Calculated properties

VLa2CaO6 in R-3; r²SCAN; total magnetic moment per atom: 0.10 μB/atom
hcp aluminum, at a pressure of 4.5 GPa; r²SCAN; volume per atom: 15.2 Å³/atom [measured: Al (Fm-3m) at ambient pressure: volume = 16.60 Å³/atom (diffraction)]
Al2In4N3As3 in Pmm2; GGA-PBE; density of states within about 0.4 eV of the Fermi energy: 0.167 states/eV per atom
layered alpha-lithium aluminum oxide, +1.2% biaxial strain parallel to (0001); GGA-PBEsol (remark: without LO-TO splitting); highest-frequency Γ mode without LO–TO splitting: 699 cm^-1
SiZr2TiO8 in C2/m; MACE-MPA-0 (machine-learned potential); G_VRH: 104.6 GPa; Hill-averaged Young's modulus: 269.5 GPa
Mo4SSe7 in P3m1, (0001) biaxial strain, ε_∥ = +2%, ε_⊥ = 0; r2SCAN+D3(BJ); orientationally averaged effective hole mass (harmonic average): 0.971 mₑ; E_strain: 11.03 meV/atom; average in-plane stress (tensile positive): 4.422 GPa
NiCu3Sb3As5 in Pm; PET-OMat-S (machine-learned potential); lowest zone-centre optic mode frequency (negative when imaginary): 41.75 cm^-1
ZnHgS2 in P63mc; MACE-MPA-0+D3(BJ) (machine-learned potential); second-order elastic constant C44: 18.80 GPa; Poisson's ratio (Hill): 0.357; longitudinal sound speed in the polycrystalline material: 3.958 km/s; polycrystalline transverse sound velocity: 1.867 km/s; elastic Debye temperature θ_D: 221.3 K
ScTaO4 (scandium tantalate) in P21, uniaxially strained by +1% along [100], zero transverse strain; GGA-PBE; calculated bandgap energy: 3.18 eV
Mn3Ni5 in Im-3m; GGA-PBEsol (remark: doubtful); density of states within about 0.2 eV of the Fermi energy: 0.861 states/eV per atom; spin polarization around the Fermi energy: -48.46 %
Ni5Fe3Mn2 in P2/m, -3% biaxial strain parallel to (001); MACE-MPA-0 (machine-learned potential); volume per atom: 11.1 Å³/atom
rutile titanium dioxide in P42/mnm; LDA+U; volume per atom: 10.3 Å³/atom [measured: volume = 10.38 Å³/atom (diffraction)]
Sc2SnTe4, sheet; LDA; electron effective mass: 0.81 mₑ
GaAl3O6 in Cm; GGA-PBEsol; electron effective mass: 0.35 mₑ
GeSi7 in Pm; GGA-PBEsol; smallest first-neighbour distance of silicon: 2.339 Å; maximum first-shell Si–neighbour separation r_max: 2.406 Å
PdNi in P-3m1, -1.5% uniaxial deformation along [11-20]; EAM (force field); E_strain: 1.461 meV/atom; longitudinal stress in uniaxial tension (+) or compression (−): -2.457 GPa
YCl, sheet, -1.2% biaxial strain in its plane; PET-OMat-S (machine-learned potential); E_strain: 2.055 meV/atom; mean in-plane stress (σ_xx + σ_yy)/2 (negative in compression): -0.923 N/m
Cd3ZnTe2Se2 in Cmm2, +0.75% uniaxial strain along [010]; LDA; lattice parameter along the a axis: 8.628 Å; b-axis length: 8.756 Å; c-axis lattice parameter: 6.066 Å; mass density: 5.912 g/cm3; mean nearest-neighbor separation: 2.560 Å; smallest first-neighbour distance of cadmium: 2.632 Å
Sn2GeSe3 in P-3m1, (0001) biaxial strain, ε_∥ = -2.25%, ε_⊥ = 0; rev-vdW-DF2; E_strain: 10.18 meV/atom; average in-plane stress (tensile positive): -2.856 GPa
B2 ScZn; GGA-PBEsol; density of states within about 0.2 eV of the Fermi energy: 0.948 states/eV per atom; average electron speed at the Fermi level: 3.493 10⁵ m/s
rhombohedral antimony; GGA-PBEsol (remark: doubtful); density of states within about 0.4 eV of the Fermi energy: 0.185 states/eV per atom; relative energy E_rel (reference: Pm-3m structure): -47.31 meV/atom
TiNb2TaN4 in R3m; GGA-PBE; density of states within about 0.2 eV of the Fermi energy: 0.454 states/eV per atom
Cd2BaP2 in P-3m1, (0001) biaxial strain, ε_∥ = +1.6%, ε_⊥ = 0; GGA-PBE; mean nearest-neighbor separation: 2.841 Å; smallest first-neighbour distance of barium: 3.300 Å; maximum first-shell Ba–neighbour separation r_max: 3.300 Å
SnCdS2 in R3m, +1.5% uniaxial deformation along [1-100]; LDA (VWN); orientationally averaged effective hole mass (harmonic average): 0.410 mₑ
V2Ti3N5 in R-3m, at a pressure of 5 GPa; AM05; calculated bandgap energy: 0.00 eV
NaTl (sodium thallide) in Fd-3m; r2SCAN+SOC; heat of formation: -0.21 eV atom⁻¹ [measured: formation enthalpy = -9 kcal/mol (298 K)]
W2MoS9 in Cmmm; r²SCAN; volume per atom: 27.6 Å³/atom
FePS3 (iron phosphorus trisulfide) in C2/m, (001) biaxial strain, ε_∥ = +2.25%, ε_⊥ = 0; LDA; maximum local spin moment: 3.524 μB [measured: unstrained FePS3 (monoclinic layered, C2/m): ordered moment = 4.52 μB (single crystal, for Fe, 2 K, single-crystal neutron diffraction)]
TiNbN2 in P4/mmm, in the HfTiN2 lattice; MACE-MPA-0 (machine-learned potential); bulk elastic modulus: 222 GPa
AlFeN2O8 in C2; SevenNet-l3i5 (machine-learned potential); bulk elastic modulus: 58 GPa
AlGa2InAs4 in R3m, -2% uniaxial deformation along [0001]; GFN1-xTB (tight binding); E_strain: 2.376 meV/atom; longitudinal stress in uniaxial tension (+) or compression (−): -1.617 GPa
RuW3 in P2/m, shear strain of +1.2% between the [010] and [100] directions; r²SCAN; mean nearest-neighbor separation: 2.689 Å; smallest first-neighbour distance of ruthenium: 2.705 Å; maximum first-shell Ru–neighbour separation r_max: 2.746 Å